Simulation summary

According to r²SCAN, orthorhombic K$_2$HgPb in #63 has a volume of 39 Å³ per atom.
According to r²SCAN+rVV10, cubic Cd$_3$PCl$_3$ in #221 has a volume of 23 Å³ per atom. In the lab, Cd3PCl3 (P-3m1) shows a volume of 25.71 Å³/atom (diffraction).
At the PBE level, triclinic BiAlBr$_6$ in #2 shows a volume of 40 Å³ per atom.
According to HSE06, SrAlH3 in P21/m has a volume of 14 Å³ per atom.